Calculated properties

Formula & Symmetry & Theory & Remark & Theoretical energy band gap [eV] & experiment \\
\hline
NdAl(BO₃)₂ & R3̄ & r²SCAN & 4f levels left out & 5.8 & - \\
GaAl4Sb5 & Imm2 & G0W0 with spin-orbit coupling & - & 1.6 & Al0.8Ga0.2Sb (alloy, F-43m): band gap = 1.49 eV (300 K, cast ingot, p-type 8.6e17 to 2.8e18 cm-3, optical) \\
GeAs & P-3m1 & HSE & - & 0.2 & GeAs (monoclinic layered, C2/m): band gap = 0.8 eV (single crystal, 77 K, scanning tunnelling spectroscopy) \\
Cd$_{3}$MnO$_{4}$ & I4/mmm & r²SCAN+U & - & 0.1 & - \\
Li$_{6}$BiTe$_{2}$ & P-3m1 & r²SCAN+D4 & - & 0.0 & - \\
CrGe$_{5}$Te$_{6}$Se & R3m & r²SCAN & - & 0.0 & - \\
Rb$_{2}$MgSnTe$_{4}$ & I-42m & HSE & - & 1.8 & - \\
Ba2Y2ZrTiN6 & C2 & HSEsol & - & 2.4 & - \\
Rb$_{2}$AgI & P4/mmm & DD-r²SCANH with spin-orbit coupling & - & 2.8 & - \\
Bi$_{4}$Nb$_{20}$O$_{13}$ & P4/mmm & r²SCAN & - & 0.0 & - \\
La$_{2}$GaAlO$_{6}$ & R-3 & r²SCAN & - & 4.7 & - \\
Sn$_{6}$I$_{5}$Cl$_{7}$ & Pmn2$_{1}$ & HSE & - & 3.1 & - \\